SiGe7 in Pmm2
functional: PBE
remark: without LO-TO splitting
top zone-centre optical mode: 372 cm-1

La3TiSc2O9 in Cmmm
functional: MACE-MPA-0 (machine-learned potential)
remark: without LO-TO splitting
top zone-centre optical mode: 740 cm-1

EuZnSe2 in R-3m, rhombohedral
functional: MACE-MPA-0 (machine-learned potential)
remark: without LO-TO splitting
top zone-centre optical mode: 158 cm-1

alpha′-Ag3In
functional: SevenNet-0 (machine-learned potential)
remark: without LO-TO splitting
top zone-centre optical mode: 128 cm-1

BaCaNb2O6 in P4/mmm, tetragonal
functional: MACE-MPA-0 (machine-learned potential)
remark: without LO-TO splitting
top zone-centre optical mode: 620 cm-1

SiGe in P63/mmc
functional: r2SCAN
remark: without LO-TO splitting
top zone-centre optical mode: 257 cm-1
lab value: Si0.5Ge0.5 (diamond-type random alloy, Fd-3m): highest zone-centre phonon 490 cm⁻¹ (film, 300 K, Raman scattering)

InAlO3 in R3c
functional: SevenNet-l3i5 (machine-learned potential)
remark: without LO-TO splitting
top zone-centre optical mode: 669 cm-1

CdHg2Se3 in Cm
functional: PET-OMAD-S (machine-learned potential)
remark: without LO-TO splitting
top zone-centre optical mode: 187 cm-1

Y3Sc3InN7 in R3m
functional: PET-OMat-S (machine-learned potential)
remark: without LO-TO splitting
top zone-centre optical mode: 586 cm-1

Pb2SnZrO6 in P4/mmm, tetragonal
functional: MACE-MPA-0 (machine-learned potential)
remark: without LO-TO splitting
top zone-centre optical mode: 710 cm-1

Pb2SnTiO6 in P4/mmm
functional: SevenNet-l3i5 (machine-learned potential)
remark: without LO-TO splitting
top zone-centre optical mode: 733 cm-1

BaCa2PbO in P4/mmm, tetragonal, -0.5% biaxial strain parallel to (100)
functional: SevenNet-0 (machine-learned potential)
remark: without LO-TO splitting
top zone-centre optical mode: 266 cm-1

wurtzite boron nitride
functional: r2SCAN
remark: without LO-TO splitting
top zone-centre optical mode: 1145 cm-1
lab value: BN (hexagonal, P63/mmc): highest zone-centre phonon 1370 cm⁻¹ (Lorentz oscillator parameters from literature infrared data)

ScTaO4 (scandium orthotantalate) in P-4m2, tetragonal
functional: MACE-MPA-0+D3(BJ) (machine-learned potential)
remark: without LO-TO splitting
top zone-centre optical mode: 661 cm-1

InGa4N4Sb in R3m
functional: MACE-MPA-0 (machine-learned potential)
remark: without LO-TO splitting
top zone-centre optical mode: 625 cm-1

wurtzite InN in P63mc, -0.75% uniaxial strain along [1-100]
functional: PBEsol
remark: without LO-TO splitting
top zone-centre optical mode: 564 cm-1
lab value: InN (F-43m): highest zone-centre phonon 457 cm⁻¹ (film, Raman scattering)